Computed values

In experiments on unstrained InP (cubic (-43m), F-43m), the band gap is 1.35 eV. Calculations on zinc-blende indium monophosphide (+3.6% shear strain between [110] and [001]) with PBE0-1/3 yield a calculated electronic band gap of 2.39 eV.
Calculations on V2NbC2 (space group C2/c) with r²SCAN+SOC yield a calculated electronic band gap of 0.00 eV.
With B1WC, we obtain for anhydrous magnesium sulfate (MgSO4) (space group I-4, No. 82) (+1% uniaxial strain along [001]) a calculated electronic band gap of 7.42 eV.
With DFT-HSE06, we obtain for Ge3P4 (space group P-43m, No. 215) a calculated electronic band gap of 0.81 eV.
Calculations on CaK2Cl4 (space group C2/m, No. 12) (-1% biaxial strain in the (010) plane) with DFT-HSE06 yield a calculated electronic band gap of 6.50 eV.
With DFT-PBEsol, we obtain for PbZr2HfO8 (space group I-42m, No. 121) (at 7.5 GPa) a calculated electronic band gap of 2.23 eV.
Calculations on ordered ZnS0.4Te0.6 (space group I-4m2, No. 119) with HISS yield a calculated electronic band gap of 2.54 eV.
With DFT-HSE06, we obtain for ZrCu2Na2Te4 (space group C2/m, No. 12) a calculated electronic band gap of 0.00 eV.
With HISS, we obtain for PbAg3Ba (space group I4mm, No. 107) a calculated electronic band gap of 0.00 eV.
With r²SCAN+D3(BJ), we obtain for AgPS (space group Pnma) (at 1.5 GPa) a calculated electronic band gap of 0.31 eV.
With WC, we obtain for Pb2ZnS3 (space group Immm) (remark: doubtful: the gap is so narrow that the bands may be crossed or inverted) a calculated electronic band gap of 0.03 eV.
Calculations on Mo3AlGa2Sb3 (space group Fmm2) (-0.8% biaxial strain in the (100) plane) with DFT-HSE06 yield a calculated electronic band gap of 0.00 eV.
Calculations on NiPtY (space group Imma, No. 74) with DFT (LDA) yield a calculated electronic band gap of 0.00 eV.
With DFT-HSE06, we obtain for ZnCd3Mg2Te6 (space group C222, No. 21) a calculated electronic band gap of 2.13 eV.
With DFT-HSE06, we obtain for Sn2SrTe3 (space group C2/m, No. 12) a calculated electronic band gap of 1.03 eV.
Calculations on SnIn5Sb3Te (space group P1, No. 1) (-3.6% uniaxial strain along [010]) with DFT-HSE06 yield a calculated electronic band gap of 0.21 eV.
Measurements on unstrained NbAs2 (C2/m) find a band gap of 0 eV (a metal, no gap). With DFT (LDA), we obtain for niobium diarsenide (NbAs2) (space group C2/m, No. 12) (+1% biaxial strain in the (001) plane) a calculated electronic band gap of 0.00 eV.
Calculations on LiRbTeO4 (space group I-4, No. 82) with DD-PBE0 yield a calculated electronic band gap of 7.29 eV.
Measurements on HfSiO4 (amorphous) find a band gap of 6.0 eV. Calculations on HfSiO4 (space group P-421m) with DFT (LDA) yield a calculated electronic band gap of 2.77 eV.
Calculations on HgPb3STe3 (space group R3m) with DFT-HSE06 yield a calculated electronic band gap of 1.15 eV.
Calculations on Zn2Pb2S3Se (space group P3m1, No. 156) with DFT-HSE06 yield a calculated electronic band gap of 1.57 eV.
With DFT-r2SCAN, we obtain for HgCdBeTe3 (space group P3m1, No. 156) a calculated electronic band gap of 0.83 eV.
With DFT-HSE06, we obtain for ScBiSbInO6 (space group R3) a calculated electronic band gap of 3.91 eV.
With HSE12s, we obtain for MgCd2ZnSO3 (space group Pm) (+1.6% uniaxial strain along [010]) a calculated electronic band gap of 2.01 eV.